DFT results

compound	symmetry	case	theory	remark	result	experiment
Zr3C2	P4/mbm	-	HSE	-	volume per atom 13.4 Å^3/atom	-
In2TaNbO8	No. 3	-1.2% isotropic strain within the (010) plane	PET-MAD-S 1.6 (machine-learned potential)	-	strain energy E_s 3.128 meV/atom; ⟨σ_∥⟩ (tension positive) -3.489 GPa	-
Tl2GeSe3	No. 2	+1.5% isotropic strain within the (001) plane	r²SCAN	doubtful	electron band mass 0.63 m_e	-
Xe	No. 229	-	r²SCAN	-	electron band mass 0.46 m_e	-
Sc2BiSbTe6	No. 8	-	r2SCAN+D3(BJ)	-	theoretical density 6.239 g/cm3; nearest-neighbor distance averaged over all atoms 2.926 angstrom; cell length a 20.62 angstrom; b-axis lattice constant 4.220 angstrom; lattice constant c 7.310 angstrom; ∠(a, c) of the conventional cell 96.80 °	-
NbCoCu4	No. 216	+3% isotropic strain within the (001) plane	BEEF-vdW	-	strain energy E_s 18.02 meV/atom; ⟨σ_∥⟩ (tension positive) 7.273 GPa	-
CsCl-type FeAl	-	[110] axis strained uniaxially by +1%	HSE	doubtful: the cells may be in different spin or electronic states, so their differences needn't come from the stated change	net spin moment 0.51 μB/atom	-
PrRuSi	No. 129	constrained to the PrNiSi lattice	GGA-PBEsol	-	DOS within ~0.2 eV of E_F 2.206 states/eV per atom; spin polarisation in the vicinity of the Fermi level 57.08 %; largest local spin magnetic moment μ_spin 1.883 Bohr magnetons	unstrained PrRuSi (P4/nmm): ordered moment = 2.67 μB (for Pr, neutron diffraction)
Li5NBr2	No. 71	+1.5% isotropic strain within the (001) plane	HSE	-	computed bandgap energy 3.26 eV	-
Ca6AlGaO2	Fm-3m	-	PET-OMat-S (machine-learned potential)	-	incompressibility 51 GPa	-
ScIrCoGe	No. 216	-	PBEsol+DMFT	-	long-time d-shell moment in the paramagnet (maximum over sites) 0.838 Bohr magnetons; maximum short-time (τ = 0) d-shell moment 1.539 Bohr magnetons; quasi-particle mass in units of the bare band mass 2.638	-
PuFe3B2	No. 191	-	GGA-PBEsol	doubtful	lowest zone-center optical phonon frequency (negative if imaginary) 110.3 1/cm	-
BaCaGeS4	No. 11	-	TASK	-	computed smallest direct gap 3.659 eV	-
HfMo3N4	No. 12	-	r²SCAN	-	DOS within ~0.2 eV of E_F 0.327 states/eV per atom	-
B2 YbZn	-	-	DFT-LDA	-	mean magnitude of the group velocity on the Fermi surface 2.605 10⁵ m/s	-
Pb2Zn2SeTe3	No. 115	-	MACE-MPA-0 (machine-learned potential)	without LO-TO splitting	top zone-centre optical mode 168 1/cm	-